First-principles data

Q: What does r2SCAN+rVV10 give for PbSnCs2Sb2 (Pm)?
A: The V/N is 41.6 A^3/atom.

Task: estimate the HSE06 result for WPbBaO6 (P312) (remark: doubtful).
Answer: directional harmonic mean hole mass ⟨1/mh*⟩⁻¹ 4.906 m_e

Q: What does HSEsol give for InAu2Ni (P4/mmm) (on the lattice of PdAu2In)?
A: The average DOS within approximately ±0.2 eV of the Fermi level is 0.308 states/eV per atom, the spin polarization near the Fermi level is 9.04 % and the highest spin magnetic moment among all atomic sites is 0.393 μ_B.

Q: What does HSE06 give for SrGeCl6 (Fm-3m)?
A: The lowest zone-center optical phonon frequency (negative if imaginary) is -49.89 1/cm.

Q: What does PBEsol give for Zn2CdHgS3Se (Pm) (-2.4% biaxial strain in the (001) plane)?
A: The V/N is 22.2 A^3/atom.

Q: What does HSE06 give for Li2KPO3S (Cm)?
A: The calculated direct band gap is 6.549 eV.

Q: What does HSE06 give for NiCuSrP2 (I-4m2)?
A: The elastic constant C33 is 198.0 GPa, the elastic constant C44 is 93.64 GPa, the ν_VRH is 0.217, the aggregate compressional wave velocity VP is 5.959 km/s, the polycrystalline shear wave velocity is 3.580 km/s and the Debye temperature from elastic wave velocities is 470.4 K.

Q: What does PET-OMAD-S (machine-learned potential) give for ordered Hg0.5Zn0.5S0.75Se0.25 (R3m)?
A: The elastic constant C44 is 18.71 GPa, the ν_VRH is 0.347, the aggregate compressional wave velocity VP is 3.760 km/s, the polycrystalline shear wave velocity is 1.819 km/s and the Debye temperature from elastic wave velocities is 214.2 K.

Task: estimate the r2SCAN+D3(BJ)-ATM result for AlPO4 (P2/c).
Answer: mean high-frequency relative permittivity 3.317 and zero-frequency electronic refractive index (directional average) 1.821
As measured, AlPO4 (P3221) has an electronic permittivity of 2.32 (in the basal plane, optical value quoted from Weber's handbook). As measured, AlPO4 (cristobalite type) has a refractive index of 1.465 (at 589 nm).

Q: What does HSE06 give for zincblende CdS (+4.5% shear strain between [001] and [110])?
A: The calculated direct band gap is 2.033 eV.
In experiments on unstrained CdS (sphalerite, F-43m), the band gap is 2.42 eV (298 K).

Task: estimate the SevenNet-0+D3(BJ) (machine-learned potential) result for TiAs2O6F2 (P-3m1) (on the lattice of HfAs2O6F2).
Answer: lowest zone-center optical phonon frequency (negative if imaginary) -53.98 1/cm

Task: estimate the PBEsol result for Cu2FeGeSe4 (I-42m).
Answer: average DOS within approximately ±0.4 eV of the Fermi level 0.400 states/eV per atom, ω_max(Γ) of the simulation cell 268.6 1/cm and highest spin magnetic moment among all atomic sites 2.990 μ_B

Q: What does PBEsol give for Ge4Si3C (P3m1)?
A: The lowest zone-center optical phonon frequency (negative if imaginary) is 60.76 1/cm.

Q: What does LDA+U give for ordered Mg0.5Cd0.5Te (Pmc21)?
A: The V/N is 32.6 A^3/atom.

Q: What does PBEsol give for CrO2 (Fm-3m) (on the lattice of WO2)?
A: The magnetic moment is 0.67 Bohr magnetons per atom.
When unstrained CrO2 (rutile, P42/mnm) is measured, the saturation moment per atom is 0.67 μB (0 K).

Q: What does vdW-DF3-opt1 give for SiTe2 (Ibam) (+1.5% biaxial strain in the (001) plane)?
A: The V/N is 33.8 A^3/atom.

Q: What does SCAN give for RhAu3 (Pm-3m)?
A: The Fermi velocity averaged over the Fermi surface is 3.785 10⁵ m/s.

Q: What does PBEsol give for CuPd (P-6m2)?
A: The (ρλ)_ab is 6.792 10⁻¹⁶ Ω m² and the product of resistivity and electron mean free path along the c direction is 11.47 10⁻¹⁶ Ω m².

Q: What does BEEF-vdW give for CoRuZrSc (P4mm)?
A: The V/N is 16.5 A^3/atom.

Task: estimate the PBEsol result for Pb3HgSn2S6 (C2/m).
Answer: calculated band gap 0.25 eV

Task: estimate the HSE06 result for SnTi3O8 (C222).
Answer: crystallographic density Dx 4.532 g/cm³, average nearest-neighbour interatomic distance 1.933 angstrom, lattice constant a 5.370 angstrom, unit-cell edge length b 9.913 angstrom, lattice parameter c 5.373 angstrom and average distance between Ti and its 6 nearest neighbours 1.955 angstrom

Q: What does HSE06 give for VSc3O6 (R3)?
A: The highest spin magnetic moment among all atomic sites is 1.654 μ_B and the mixing enthalpy with respect to R-3c V2O3 and R-3c Sc2O3 is 10.93 meV atom⁻¹.

Task: estimate the r2SCAN result for Mg2ZnO3 (Cc).
Answer: lattice constant a 5.581 angstrom, unit-cell edge length b 9.655 angstrom, lattice parameter c 5.591 angstrom, crystallographic density Dx 3.792 g/cm³, average nearest-neighbour interatomic distance 1.969 angstrom and cell angle beta (conventional cell) 109.6 °

Q: What does HSE06 give for ordered Sc0.375In0.375Al0.25N (P2/m) (-2% uniaxial strain along [010])?
A: The calculated direct band gap is 3.421 eV.